Calculated properties

* Ti2HfMoC4 (P2/m), +2.4% uniaxial strain along [001]: DFT-PBE volume 10.9 Å³/atom
* HgZnSeTe (R3m): Stillinger-Weber (force field) volume 28.2 Å³/atom
* Ga4AlP5 (Cm): SevenNet-0 (machine-learned potential) (remark: without LO-TO splitting) top optical phonon 378 cm-1
* MgZn2S2Se (P3m1), +3% biaxial strain in the (0001) plane: DFT-PBE strain normal to the (0001) plane -1.881 %
* RuIn3 (P4_2/mnm), +3% uniaxial strain along [110]: SevenNet-l3i5 (machine-learned potential) volume 23.3 Å³/atom
* MgCr3Fe2O8 (Cm): PBE+U volume 11.1 Å³/atom
* beta-Zr (Im-3m), at 1.5 GPa: PET-OMat-S (machine-learned potential) volume 22.4 Å³/atom; vs expt.: Zr (Im-3m) at ambient pressure: volume 23.72 Å³/atom (diffraction)
* HfTaTi2O8 (Pmmm): DFT-PBEsol volume 11.3 Å³/atom